Simulation summary

* monoclinic GeSiN2O (Cc): GW (G0W0@PBE) calculated smallest direct gap 5.755 eV
* orthorhombic Ni2BiAsO6 (Cmcm): DFT (r2SCAN) largest spin moment on one atom 1.670 μB
* monoclinic In2GaPAs2 (Cm): MACE-MPA-0 (machine-learned potential) lowest optical phonon at the zone centre (negative if imaginary) 47.65 cm⁻¹
* trigonal Ta3Mo3C2N (P3): DFT (PBEsol) volume 12.8 Å³ per atom
* hexagonal titanium diboride: DFT (r2SCAN) density of states within about 0.2 eV of the Fermi level 0.127 states/eV per atom
* tetragonal SrMnCu8Ga4 (I4/mcm): DFT (PBE) net moment 0.00 μB per atom
* hexagonal Rb2ThF6 (P-62m): DFT (PBEsol) elastic constant C33 122.0 GPa, elastic constant C44 14.07 GPa, Poisson's ratio (Hill average) 0.314, longitudinal speed of sound in a polycrystal 3.561 km/s, transverse speed of sound in a polycrystal 1.853 km/s, elastic Debye temperature 239.6 K
* rhombohedral Y2ScInN4 (R3m), ε_biax = -3.6% in the (0001) plane, all other strains zero: DFT (PBE) hole mass (harmonic mean over directions) 0.425 m_e, energy relative to the unstrained cell 50.57 meV/atom, mean in-plane stress, positive in tension -17.84 GPa
* orthorhombic TiNb3O8 (Immm), at 4 GPa: DFT (PBEsol) density of states within about 0.4 eV of the Fermi level 0.519 states/eV per atom
* cubic titanium (Fm-3m): optB88-vdW density of states within about 0.2 eV of the Fermi level 1.701 states/eV per atom, mean Fermi velocity 3.499 10⁵ m/s
* HfVN2 (P-6m2): PET-OMat-S (machine-learned potential) bulk modulus 271 GPa
* Li2LaSn (Fm-3m): DFT (r2SCAN) density of states within about 0.2 eV of the Fermi level 0.328 states/eV per atom, mean Fermi velocity 6.910 10⁵ m/s
* trigonal PtNi2Fe3 (P3m1), using the CoNi2Fe3 cell parameters: DFT (PBE) (remark: doubtful: the cells may differ in a second way, such as a distortion that only some of them made, so their differences needn't come from the stated change) net moment 1.53 μB per atom
* orthorhombic WTiSi2 (Pmc21), +1% strain applied along the [001] axis: MACE-MPA-0 (machine-learned potential) (remark: doubtful: it relaxed to a cell whose proportions differ from the given one's by over 8%) energy relative to the unstrained cell 0.507 meV/atom, uniaxial stress, positive in tension 1.179 GPa
* 6R-CaSi2 (R-3m): MACE-MPA-0 (machine-learned potential) energy of formation -0.39 eV per atom [expt.: formation enthalpy -113.4 kJ/mol (6-layer polytype, powder, 298 K, Knudsen effusion mass spectrometry and microbalance)]
* hexagonal YP2 (P6/mmm): LAK (remark: doubtful: it includes the strain energy of another functional's geometry) energy of formation -0.64 eV per atom
* Cr2TaNbO8 (Amm2): PBE+U largest spin moment on one atom 2.930 μB
* rhombohedral Ag2TaNbO6 (R3), under biaxial strain of +2.4% in the (0001) plane: DFT (PBE) calculated smallest direct gap 1.982 eV
* orthorhombic Mo2Se3Te (Imm2), under biaxial strain of -3% in the (010) plane: MACE-MPA-0+D3(BJ) (machine-learned potential) energy relative to the unstrained cell 23.06 meV/atom, mean in-plane stress, positive in tension -6.060 GPa
* trigonal SnSi7 (P3m1): rev-vdW-DF2 density of states within about 0.2 eV of the Fermi level 0.086 states/eV per atom
* orthorhombic ZnAg3 (Cmmm): PET-MAD-S 1.6 (machine-learned potential) volume 16.6 Å³ per atom
* cubic Mo2Co (Fm-3m): DFT (LDA) (remark: not the ground state; doubtful) largest spin moment on one atom 0.239 μB
* ScBN2 (R3m), on the lattice of AlBN2: DFT (PBE) lowest optical phonon at the zone centre (negative if imaginary) 133.5 cm⁻¹, mean electronic relative permittivity 7.872, long-wavelength refractive index (mean over directions) 2.806, birefringence (extraordinary less ordinary index) -0.032
* trigonal YScAl2O6 (P-3m1): MACE-MPA-0 (machine-learned potential) lowest optical phonon at the zone centre (negative if imaginary) 120.7 cm⁻¹
* CeAsO4 (I41/a): DFT (PBEsol) net moment 0.17 μB per atom
* trigonal MoVSeTe3 (P3m1): rev-vdW-DF2 net moment 0.14 μB per atom
* SnGe3Te4 (Cm), -0.5% biaxial strain in the (001) plane: DFT (r2SCAN) hole mass (harmonic mean over directions) 0.172 m_e
* monoclinic Li2Pt7Pd7 (Cm): DFT (PBE) shortest distance from Li to its first shell of neighbours 2.755 Å, longest distance from Li to its first shell of neighbours 2.802 Å
* LiCuHBr (P3m1): PET-MAD-S 1.6 (machine-learned potential) lowest optical phonon at the zone centre (negative if imaginary) -533.4 cm⁻¹
* tetragonal AgIn (P4/mmm), under biaxial strain of +2.4% in the (001) plane: r2SCAN+D4 density of states within about 0.2 eV of the Fermi level 0.341 states/eV per atom, mean Fermi velocity 12.05 10⁵ m/s, mean in-plane stress, positive in tension 2.051 GPa
* monoclinic TiMo7 (C2/m), -3% [001] uniaxial strain, lateral dimensions fixed: DFT (r2SCAN) (remark: doubtful) energy relative to the unstrained cell 18.20 meV/atom
* hexagonal K5LiSe3 (P-62m): PBE+D3(BJ) (remark: doubtful) hole mass (harmonic mean over directions) 2.662 m_e